Ag1 Cs1 Te3 U1 (Cmcm, no. 63) was studied in r²SCAN+rVV10, where its V/N equals 35.7 Å3/atom. Ag2 Ca1 Mg1 Sb2 (Pm, no. 6) was studied in r2SCAN meta-GGA, where its V/N equals 24.6 Å3/atom. K1 Li2 Nb1 Se4 (I-42m, no. 121) was studied in r²SCAN+rVV10, where its V/N equals 26.5 Å3/atom. Within r2SCAN meta-GGA, Fe1 Si2 Ti1 (Pbam, no. 55) is found to have a V/N of 12.8 Å3/atom. When it is measured, the volume is 13.05 Å³/atom (diffraction). Within r2SCAN meta-GGA, P2 Pd5 Sr2 (P4/mmm, no. 123) is found to have a V/N of 17.9 Å3/atom. Within r²SCAN+U+rVV10, Co(NO3)2·2H2O (P21/c, no. 14) is found to have a V/N of 9.3 Å3/atom. Within r²SCAN+rVV10, KIn2AlCl6 (P-3m1) is found to have a V/N of 31.3 Å3/atom. Within r²SCAN+rVV10, Gd1 O4 Rb5 (Pmmn, no. 59) is found to have a V/N of 24.8 Å3/atom. Ca2 N1 Pd1 Ru1 (P4/mmm, no. 123) was studied in r2SCAN meta-GGA, where its V/N equals 18.2 Å3/atom. Within r2SCAN meta-GGA, Nb2 W1 (Fmmm, no. 69) is found to have a V/N of 17.2 Å3/atom. Within r²SCAN+rVV10, F1 Hf1 N1 (Pmmn, no. 59) is found to have a V/N of 12.9 Å3/atom. H3 O8 P1 Rb2 Se1 (Pc, no. 7) was studied in r2SCAN meta-GGA, where its V/N equals 14.6 Å3/atom. Within r²SCAN+rVV10, Br7 Cs2 Rb1 Sn2 (I4/mmm, no. 139) is found to have a V/N of 40.2 Å3/atom. Cu2SnCl6 (R-3) was studied in r²SCAN+rVV10, where its V/N equals 22.4 Å3/atom. Within r2SCAN meta-GGA, Cr1 Mg6 S8 (Fm-3m, no. 225) is found to have a V/N of 18.3 Å3/atom. Ga12 Mo1 (Im-3m, no. 229) was studied in r2SCAN meta-GGA, where its V/N equals 17.7 Å3/atom. Br2 F1 Tl1 V1 (P4/mmm, no. 123) was studied in r²SCAN+U+rVV10, where its V/N equals 23.4 Å3/atom. lanthanum rhodium oxide (Imma, no. 74) was studied in r2SCAN meta-GGA, where its V/N equals 12.5 Å3/atom. As measured, LaRhO3 (Pnma) has a volume of 12.43 Å³/atom (294 K, diffraction). Ba2 Ga1 Si1 (P21/m, no. 11) was studied in r2SCAN meta-GGA, where its V/N equals 33.8 Å3/atom. Be2 Cs2 O5 Rb4 (C2/m, no. 12) was studied in r2SCAN meta-GGA, where its V/N equals 20.3 Å3/atom. cesium neptunyl(VI) tetrachloride (C2/m, no. 12) was studied in r²SCAN+U, where its V/N equals 29.6 Å3/atom. Within r2SCAN meta-GGA, Co2 In5 Ti4 (P2/m, no. 10) is found to have a V/N of 17.9 Å3/atom. Within r²SCAN+rVV10, Ba2 Bi4 Pd1 Pt1 (Amm2, no. 38) is found to have a V/N of 30.5 Å3/atom. Ba4 Bi3 Ni1 O12 (Im-3m, no. 229) was studied in r²SCAN+U, where its V/N equals 15.3 Å3/atom. Cl8 In2 Np1 (C2/m, no. 12) was studied in r²SCAN+rVV10, where its V/N equals 29.7 Å3/atom. C2 N3 Rb1 (P21/c, no. 14) was studied in r2SCAN meta-GGA, where its V/N equals 16.9 Å3/atom. Experiment gives C2 N3 Rb1 (P21/c) a volume of 16.72 Å³/atom (diffraction). Within r2SCAN meta-GGA, In1 Ir1 Sr3 (Pmmn, no. 59) is found to have a V/N of 35.7 Å3/atom. C17H16N2O (P1, no. 1) was studied in r²SCAN+rVV10, where its V/N equals 8.7 Å3/atom. In the lab, it shows a volume of 9.36 Å³/atom (293 K, diffraction). Within r2SCAN meta-GGA, BaSrTcO4 (I4mm) is found to have a V/N of 14.8 Å3/atom. Within r²SCAN+rVV10, Br2 C1 Y2 (P-3m1, no. 164) is found to have a V/N of 23.7 Å3/atom. Tl2CdF4 (I4/mmm) was studied in r2SCAN meta-GGA, where its V/N equals 18.9 Å3/atom. F8 Mg1 Sb2 (C2/m, no. 12) was studied in r²SCAN+rVV10, where its V/N equals 14.5 Å3/atom.